DFT results

[r2SCAN+rVV10] Ag2HgSnSe2S2 [C2]: EFG tensor eigenvalue Vzz for Ag = -6.71 ×10²¹ V/m², ηQ(Ag) = 0.68, EFG tensor eigenvalue Vzz for Sn = -1.82 ×10²¹ V/m², ηQ(Sn) = 0.35, EFG tensor eigenvalue Vzz for Se = -23.6 ×10²¹ V/m², ηQ(Se) = 0.94
[DFT (r2SCAN)] RhPdAgIn [F-43m]: CIELAB lightness L* = 78, redness (a*) = 0.00, CIELAB yellow-blue coordinate b* = 2, metric chroma C*ab = 2
[DFT (r2SCAN)] La2Ir2AsPO2 [P4mm]: reflectivity for light of wavelength 450 nm = 35 %, reflectivity for light of wavelength 550 nm = 34 %, reflectivity for light of wavelength 633 nm = 30 %, reflectivity for light of wavelength 650 nm = 30 %
[DFT (r2SCAN)] Ca2Au5Ge2 [P4/mmm]: Au 5d orbital occupancy per atom = 9.7, occupied Au 5d band center relative to the Fermi level = -4.93 eV, Ge 4s orbital occupancy per atom = 1.6, occupied Ge 4s band center relative to the Fermi level = -9.15 eV, Ge 4p orbital occupancy per atom = 3.3, occupied Ge 4p band center relative to the Fermi level = -3.93 eV
[DFT (r2SCAN)] Ba2Pd5B4 [C2/m]: mean atoms-in-molecules (AIM) charge on Ba = 1.29 e, mean atoms-in-molecules (AIM) charge on Pd = -0.35 e, mean atoms-in-molecules (AIM) charge on B = -0.21 e
[r2SCAN+rVV10] C17H23NO4 [P1]: mean atomic volume = 8 Å³ per atom; vs experiment: volume 8.61 Å³/atom (293 K, diffraction)
[DFT (r2SCAN)] Hf2ZnC [R3m]: reflectivity for light of wavelength 450 nm = 34 %, reflectivity for light of wavelength 550 nm = 40 %, reflectivity for light of wavelength 633 nm = 54 %, reflectivity for light of wavelength 650 nm = 53 %
[DFT (r2SCAN)] CaMg2CuAu4 [R-3m]: C11 = 131 GPa, C12 = 65.1 GPa, C13 = 51.2 GPa, C33 = 62.2 GPa, C44 = 20.1 GPa, C14 = -15.7 GPa
[r2SCAN+rVV10] lanthanum sulfide chloride [P4/nmm]: average volume of lanthanum atoms by Bader partitioning = 21.1 Å3, average volume of sulfur atoms by Bader partitioning = 29.7 Å3, average volume of chlorine atoms by Bader partitioning = 29.8 Å3
[r2SCAN+U] CuMn2CrO6 [P1]: mean atoms-in-molecules (AIM) charge on Cu = 1.22 e, mean atoms-in-molecules (AIM) charge on Mn = 1.92 e, mean atoms-in-molecules (AIM) charge on Cr = 1.89 e, mean atoms-in-molecules (AIM) charge on O = -1.16 e
[r2SCAN+rVV10] Cu2C3N3H5I2 [P-1]: Cu 3d orbital occupancy per atom = 9.8, copper 3d band centre (filled states only, valence band top at zero) = -1.44 eV, C 2p orbital occupancy per atom = 2.8, carbon 2p band centre (filled states only, valence band top at zero) = -6.90 eV, N 2p orbital occupancy per atom = 2.7, nitrogen 2p band centre (filled states only, valence band top at zero) = -6.28 eV
[DFT (r2SCAN)] SrAg5 [P6/mmm]: E_form = -0.2 eV atom⁻¹